First-principles data

| crystal | symmetry | system | theory | remark | result | experimental value |
|---|---|---|---|---|---|---|
| plattnerite (lead(IV) oxide) | - | vanadium atom occupying a lead lattice site, 1 in 8 | r2SCAN | - | substitutional energy -4.69 eV | - |
| enargite-type copper selenophosphate | - | - | r2SCAN | - | cell length a 7.675 angstrom; b-axis lattice constant 6.667 angstrom; lattice constant c 6.377 angstrom | a = 7.685, b = 6.656, c = 6.377 Å (on the paper's own axes) |
| SnHgS2 (001) | P-1 | 9.2 Å film | HSE06 | - | E_vac − E_VBM 6.28 eV | - |
| SrAg2GeS4 | I222 | - | PET-MAD-S 1.6 (machine-learned potential) | - | volume 22.6 Å^3/atom | - |
| Ni4Au3 | I4/mmm | - | PBEsol | - | c13 183.1 GPa; c33 195.4 GPa; c44 78.36 GPa; largest single-site spin moment (m_max) 0.533 μB; ν (Hill average) 0.389; polycrystalline longitudinal elastic wave velocity vl 4.168 km/s | - |
| Mn3Fe4Co2Ni (110) | Pmmm | 6.0 Å film | PBEsol | doubtful | γ_surf 2.87 J m⁻² | - |
| SrHN (100) | Cmcm | 12.9 Å film | TM | - | E_vac − E_VBM 2.22 eV | - |
| CuNiAl3 | Cmcm | - | HSE06 | - | computed band gap Eg 0.00 eV | - |